Simulation summary

GGA-PBEsol predicts that cubic Heusler Ni₂MnGa has a volume of 12 Å³/atom. PBE+U gives NiP₂F₁₂ (I4̄2d, no. 122) a formation energy of -2.8 eV/atom. MEAM (force field) predicts that β-NiAl (at p = 1.5 GPa) has a volume of 12 Å³/atom. As measured, NiAl (Pm-3m) at ambient pressure has a volume of 11.96 Å³/atom (diffraction). RPBE predicts that CoPtGe₂Si₂ (R3̄m, no. 166) (at the lattice parameters of CoNiGe₂Si₂) has a density of states within about 0.2 eV of the Fermi level of 0.212 states/eV per atom. PBE+D3(BJ)+SOC gives CdZnBr₂I₂ (Pmm2, no. 25) an electron effective mass of 0.26 m_e. AM05 gives BaB6 (Pm-3m) a volume of 11 Å³/atom. As measured, BaB6 (Pm-3m) has a volume of 11.11 Å³/atom (diffraction). r2SCAN+rVV10 predicts that wurtzite InN (P63mc) (remark: doubtful: so small a gap may close between the k-points) has a calculated band gap of 0.1 eV. Measurements on it find a band gap of 0.7 eV (approximate). r2SCAN+D4 gives In₂SeS (P6̄m2, no. 187) (remark: without LO-TO splitting) a highest zone-center phonon of 279 cm-1.